| Formula | Space group | System | Method | Remark | Result | lab value |
|---|---|---|---|---|---|---|
| PbSrHfSnO6 | #47 | under an applied pressure of 3 GPa | GGA-PBE | - | softest optical mode frequency at q = 0 (negative if unstable) -153.2 cm^-1 | - |
| Ni3GeSi2 | #6 | [001] axis strained uniaxially by +1% | SevenNet-0 (machine-learned potential) | - | V/N 12.3 Å^3/atom | - |
| α-Si3N4 | - | - | optB88-vdW | - | calculated energy band gap 4.73 eV | optical gap 5.6 eV (powder, diffuse reflectance edge) |
| AlB7P8 | P-6m2 | at 1.5 GPa | GFN1-xTB (tight binding) | - | V/N 16.1 Å^3/atom | - |
| β-Pt2Si | - | [0001] axis strained uniaxially by +2.4% | r²SCAN | - | electronic DOS in a window of about ±0.2 eV centered on the Fermi energy 0.203 states/eV per atom; ΔE vs. the undeformed cell 3.279 meV per atom; σ (uniaxial, tension positive) 2.903 GPa | - |
| InB7N6P2 | Cm | - | PBE+D3(BJ) | - | formation enthalpy -0.33 eV atom⁻¹ | - |
| MoAs | I41md | - | PET-OMAD-S (machine-learned potential) | - | G_VRH 68.77 GPa; Hill-averaged Young's modulus 184.0 GPa; second-order elastic constant C11 270.8 GPa; second-order elastic constant C12 178.4 GPa; second-order elastic constant C13 144.9 GPa; second-order elastic constant C33 236.5 GPa | - |
| Ca2H3PO6 | #189 | - | SevenNet-0 (machine-learned potential) | without LO-TO splitting | highest Γ-point phonon frequency 3812 cm^-1 | - |
| AuIn | #225 | - | GGA-PBE | - | electronic DOS in a window of about ±0.2 eV centered on the Fermi energy 0.350 states/eV per atom; G_VRH 9.21 GPa; Hill-averaged Young's modulus 26.31 GPa; total energy with respect to the P4/mmm structure -56.50 meV per atom; Poisson's ratio ν_H in the Hill approximation 0.428 | - |
| MnAsTe3 | #12 | using the MnPTe3 cell parameters | rev-vdW-DF2 | - | magnetic moment per atom 0.00 Bohr magnetons per atom | - |
| VNbO4 | Pc | -1.6% biaxial strain in the (001) plane | r²SCAN | - | electronic DOS in a window of about ±0.4 eV centered on the Fermi energy 0.257 states/eV per atom; spin polarization near the Fermi level 88.70 %; maximum local spin moment 1.722 Bohr magnetons | - |
| AuCuSn2 | P-6m2 | - | GGA-PBEsol | - | formation enthalpy -0.16 eV atom⁻¹ | - |
| Ta2Mo3C5 | #187 | - | vdW-DF-cx | - | electronic DOS in a window of about ±0.2 eV centered on the Fermi energy 0.416 states/eV per atom | - |
| Mo2SSe2Te | Cm | at 4 GPa | PBE+D3(BJ) | - | calculated minimum direct band gap 0.957 eV | - |
| Zn2SSe | #160 | - | GGA-PBE | - | calculated minimum direct band gap 1.344 eV | - |
| NiBr2 | R-3m | - | HSE | - | magnetic moment per atom 0.67 Bohr magnetons per atom | - |
| HfZr3O8 | Amm2 | - | GGA-PBE | - | formation enthalpy -3.42 eV atom⁻¹ | - |
| ScBiAl2O6 | #146 | +1.6% [0001] uniaxial strain, lateral dimensions fixed | GGA-PBE | without LO-TO splitting | highest Γ-point phonon frequency 680 cm^-1 | - |
| Mo3TaS8 | #187 | - | PBE+D3(BJ) | - | formation enthalpy -1.05 eV atom⁻¹ | - |
| In2Bi | #191 | - | DFT-LDA | doubtful: it relaxed to a cell whose proportions differ from the given one's by over 8% | V/N 27.2 Å^3/atom | - |
| Na4Mn4PAs3 | #99 | (100) biaxial strain, ε = +1.6% | DFT-LDA | - | magnetic moment per atom 0.00 Bohr magnetons per atom | - |
| cubic BaTiO3 | Pm-3m | +2% biaxial strain in the (111) plane | r2SCANh | - | calculated minimum direct band gap 2.795 eV | unstrained BaTiO3 (Pm-3m): band gap 3.41 eV (thermal gap from high-temperature equilibrium conductivity (above 600 C), conductivity minimum vs PO2) |
| LiLaVO4 | #129 | - | r²SCAN | - | magnetic moment per atom 0.00 Bohr magnetons per atom | - |
| SrAl2Ge2 | #164 | - | GGA-PBE | - | electronic DOS in a window of about ±0.2 eV centered on the Fermi energy 0.117 states/eV per atom; isotropically averaged Drude plasma energy 1.572 eV; Drude plasma frequency for light polarized in the basal plane 1.801 eV; Drude plasma frequency for light polarized along c 0.964 eV; orientation-averaged ρλ product 93.62 10⁻¹⁶ Ω m²; ρλ perpendicular to the c-axis 74.08 10⁻¹⁶ Ω m² | - |
| RuNiSi4 | #166 | - | vdW-DF-cx | - | electronic DOS in a window of about ±0.2 eV centered on the Fermi energy 0.350 states/eV per atom | - |
| Zn2HfSiO6 | R3 | - | MACE-MPA-0 (machine-learned potential) | - | bulk modulus B_0 128 GPa | - |
| Mo2Ta2CN3 | #156 | - | r²SCAN | - | calculated energy band gap 0.00 eV | - |
| cubic LaH2 | - | - | GGA-PBEsol | - | electronic DOS in a window of about ±0.2 eV centered on the Fermi energy 0.318 states/eV per atom; avg. Fermi velocity v_F 5.073 10⁵ m/s; G_VRH 32.43 GPa; Hill-averaged Young's modulus 83.69 GPa; second-order elastic constant C11 90.99 GPa; second-order elastic constant C12 54.34 GPa | - |
| PdGe | #194 | - | vdW-DF-C09 | doubtful: it relaxed to a cell whose proportions differ from the given one's by over 8% | softest optical mode frequency at q = 0 (negative if unstable) 94.06 cm^-1 | - |
| ScAlN2 | #12 | (001) biaxial strain, ε = +2% | GGA-PBEsol | - | ΔE vs. the undeformed cell 10.74 meV per atom; avg. in-plane stress (+ = tension) 8.566 GPa | - |
| Ni3Cu3Sn2 | #38 | (001) biaxial strain, ε = +2.4% | GGA-PBEsol | - | length of lattice vector a 4.348 Å; lattice parameter b 5.482 Å; c-axis length 8.981 Å; ρ_calc 9.374 g/cm3; mean nearest-neighbour distance 2.542 Å; minimum first-shell distance around Cu 2.492 Å | - |
| GeSi3 | #42 | [001] axis strained uniaxially by -1% | GFN1-xTB (tight binding) | without LO-TO splitting | highest Γ-point phonon frequency 447 cm^-1 | Si0.75Ge0.25 (diamond-type random alloy, Fd-3m): highest zone-centre phonon 502 cm⁻¹ (film, 300 K, Raman scattering) |